First-principles data

crystal, space group, system, theory, remark, result, experiment
HfTi2Se, Cmcm, -, HSE06 hybrid DFT, doubtful: it includes the strain energy of another functional's geometry, formation energy from the elements -0.75 eV/atom, -
TiTaMoAl, P4mm, -, rev-vdW-DF2, doubtful: it includes the strain energy of another functional's geometry, formation energy from the elements -0.28 eV/atom, -
plutonium monoantimonide, Fm-3m, -, PET-OMat-S (machine-learned potential), -, mean atomic volume 30.6 A^3/atom, volume = 30.15 Å³/atom (diffraction)
Ga5N2As2Sb, R3m, "(11-20) surface, 5.6 Å film", r2SCAN meta-GGA, -, mean nearest-neighbour distance 2.193 Å; height difference between the highest and lowest nuclei in the film 4.976 Å; closest atom–atom distance 1.872 Å, -
ZnSnBi2, I-42d, "(110) surface, 9.1 Å film", DFT-LDA, -, E_vac − E_CBM 4.45 eV, -
CdSnGe2O7, Imma, "Ag(Cd), 1 in 4", HSE06 hybrid DFT, doubtful: the cell's symmetry or starting geometry may have kept it from a lower structure, average distance from the dopant site to its 8 nearest neighbors 2.416 Å, -
MnGaAl, Amm2, -, HSE06 hybrid DFT, doubtful, mean atomic volume 18.0 A^3/atom, -
Mn3Sn2Se2, R-3m, "Sb(Sn) (12-fold site), 1 in 8", r2SCAN meta-GGA, -, DOS within ~0.4 eV of EF 0.578 states/eV per atom; spin polarization near EF -2.65 %; total magnetization of the cell 31.96 μ_B; highest spin magnetic moment among all atomic sites 2.890 μ_B, -
BaAg2In2, P4/nmm, "(100) surface, 4.8 Å film", HSE06 hybrid DFT, -, computed energy gap 0.00 eV, -
VMo4Si10, I4/mmm, -, TM, -, DOS within ~0.4 eV of EF 0.209 states/eV per atom, -
AlB3N4, P-43m, "neutral Al vacancy, 64-atom cell, from the pure elements", PET-OMat-S (machine-learned potential), -, defect formation energy 6.65 eV, -
MnPd9Ag2, P4/mmm, "Co(Pd) (site 1 of 4), 1 in 18", DFT (PBEsol), -, substitutional energy 0.55 eV, -